DFT results

Calculations on Ti3MoN2 (space group Imm2, No. 44) with SevenNet-l3i5 (machine-learned potential) yield a softest optical mode frequency at q = 0 (negative if unstable) of 137.4 cm-1.

With LDA, we obtain for the (11-20) surface of hcp Ir (8.3 Å thick) (remark: doubtful: it includes the strain energy of another functional's geometry) a surface formation energy of 3.50 J m-2.

With PBEsol, we obtain for ScCd3 (space group P63/mmc, No. 194) a cell volume per atom of 20.5 Å3/atom. Measurements on it find a volume of 21.05 Å³/atom (diffraction).

With PBE+D3, we obtain for a neutral iodine-site vacancy (V_{I}) (site 1 of 2) in Sb2SSeI2 (space group Pmn21, No. 31) (24-atom host supercell) a computed largest gap near EF of 0.763 eV and a computed energy separation between the highest filled and lowest empty states of 0.000 eV.

With HSE06, we obtain for a sheet of Hf4Se5S3 an electron affinity (EA) of 4.89 eV.

Calculations on gamma-P3N5 (space group Imm2, No. 44) with AM05 yield a conduction-band effective mass of 0.81 m₀.

Calculations on In5P4As (space group R3m, No. 160) with PBE (remark: doubtful: it includes the strain energy of another functional's geometry) yield an enthalpy of formation of -0.22 eV atom⁻¹.

With PBE, we obtain for the (110) surface of HfTiGe2Si2 (space group F222, No. 22) (8.7 Å thick) a work function of 4.08 eV.